DFT results

## 2H-copper scandium oxide
r2SCAN meta-GGA results
r2SCAN band gap at 300 K: 2.20 eV
experiment: CuScO2 (phase not stated): optical gap = 3.3 eV

## half-Heusler TiPtSn
r2SCAN meta-GGA results
r2SCAN band gap at 300 K: 0.91 eV

## olivine-type Mg2SiSe4
r2SCAN meta-GGA results
r2SCAN band gap at 300 K: 2.39 eV

## FeSi4P4 (space group P1, triclinic)
r2SCAN meta-GGA results
r2SCAN band gap at 300 K: 1.17 eV
experiment: band gap = 1.18 eV (powder, diffuse reflectance)

## ilmenite-type ZnTiO3 (space group R-3)
r2SCAN meta-GGA results
r2SCAN band gap at 300 K: 2.81 eV
experiment: band gap = 3.1 eV

## BeP2 (beryllium diphosphide) (space group C2/c, monoclinic)
r2SCAN meta-GGA results
r2SCAN band gap at 300 K: 0.93 eV

## Mg4Nb2O9 (space group P-3c1)
r2SCAN meta-GGA results
r2SCAN band gap at 300 K: 3.39 eV

## antifluorite Mg2Ge (space group Fm-3m)
r2SCAN meta-GGA results
r2SCAN band gap at 300 K: 0.38 eV
experiment: band gap = 0.57 eV (CaF2 type, indirect, optical)